Simulation summary

crystal & space group & case & experiment & functional & remark & result \\
\hline
Ti4CN3 & P4/mmm & neutral N-on-C antisite, 32-atom cell & - & DFT-PBE & - & density of states within about 0.4 eV of the Fermi energy 0.375 states/eV per atom \\
HfTaC$_{2}$ & R-3m & F$_{C}$, 1-in-14 replacement & - & r²SCAN+D3(BJ)-ATM & - & density of states within about 0.4 eV of the Fermi energy 0.246 states/eV per atom \\
Li$_{2}$F & P-3m1 & - & - & DFT-PBEsol & - & density of states within about 0.4 eV of the Fermi energy 0.135 states/eV per atom \\
MnS & Fm-3m & - & ordered moment 4.54 μB (for Mn, at 4.2 K, by neutron diffraction) & LAK & not the ground state & density of states within about 0.4 eV of the Fermi energy 0.034 states/eV per atom; spin polarization around the Fermi energy 12.21 %; max. atomic spin moment m$_{s}$ 4.538 μ_B \\
Hf$_{2}$S & P6$_{3}$/mmc & - & - & DFT-PBE & doubtful & density of states within about 0.4 eV of the Fermi energy 0.427 states/eV per atom \\
ordered Hf$_{0.5}$Zr$_{0.5}$SeTe & P-3m1 & Nb$_{Hf}$, 1-in-4 replacement & - & r²SCAN+rVV10 & doubtful & density of states within about 0.4 eV of the Fermi energy 0.300 states/eV per atom \\
ordered Hf$_{0.5}$Ti$_{0.5}$Ge & Pmma & Zr$_{Hf}$, x_Zr = 12.5% & - & DFT-PBEsol & - & density of states within about 0.4 eV of the Fermi energy 0.533 states/eV per atom \\
Ti4Al2CN & P-3m1 & - & - & DFT (LDA) & - & density of states within about 0.4 eV of the Fermi energy 0.435 states/eV per atom \\